rhombohedral TiAl2CoO6 [R3] / r2SCAN+U / formation energy -2.91 eV per atom
NdTiTe3 [C2/m] / r2SCAN+rVV10 / formation energy -1.29 eV per atom
tetragonal FeMn2 [I4/mmm] / r2SCAN / formation energy 0.05 eV per atom
cubic MoCaRa2O6 [Fm-3m] / r2SCAN / formation energy -2.89 eV per atom
hexagonal CrB2 [P63/mmc] / r2SCAN / formation energy -0.18 eV per atom; vs expt.: CrB2 (P6/mmm): formation enthalpy -119.4 kJ/mol (298 K, solute-solvent drop calorimetry)
triclinic MnAg2BaO6 [P1] / r2SCAN / formation energy -1.35 eV per atom
orthorhombic PtYGe [Pnma] / LDA / formation energy -1.21 eV per atom
monoclinic Mn3Ti2Zr3 [C2] / r2SCAN / formation energy -0.08 eV per atom
orthorhombic OsTc5Re3Ge [Amm2] / r2SCAN / formation energy -0.04 eV per atom
monoclinic Fe14O21·3H2O [C2] / r2SCAN+U+rVV10 / formation energy -1.55 eV per atom
monoclinic MoW2O7 [P21] / r2SCAN+U+rVV10 / formation energy -2.12 eV per atom
trigonal TaHf2C [P-3m1] / r2SCAN / formation energy -0.53 eV per atom
hexagonal GaIn2CuO5 [P-6m2] / r2SCAN / formation energy -1.69 eV per atom
hexagonal MoTl2Se4 [P-62m] / r2SCAN / formation energy -0.30 eV per atom
Ca3MgSn2 [Immm], no spin / r2SCAN / formation energy -0.56 eV per atom
MgMn2Te3 [I4/mmm] / r2SCAN+rVV10 / formation energy -0.60 eV per atom
Sc2Mn7 [P1] / r2SCAN / formation energy -0.07 eV per atom
tetragonal CrMn7O8 [P42/mmc] / r2SCAN+U / formation energy -1.94 eV per atom
tetragonal Bi5In2Ni3 [I4/mmm] / r2SCAN+rVV10 / formation energy 0.13 eV per atom
SrNi2O4 [P21/m] / r2SCAN+U / formation energy -1.61 eV per atom
orthorhombic Nb2CaS6 [Pbcn] / r2SCAN / formation energy -1.26 eV per atom
orthorhombic Cu5Co3Ca [Amm2] / r2SCAN / formation energy -0.03 eV per atom
trigonal InSi6 [P-3m1] / r2SCAN / formation energy 0.15 eV per atom
trigonal Ru2HfSe6 [P3m1] / r2SCAN+rVV10 / formation energy -0.72 eV per atom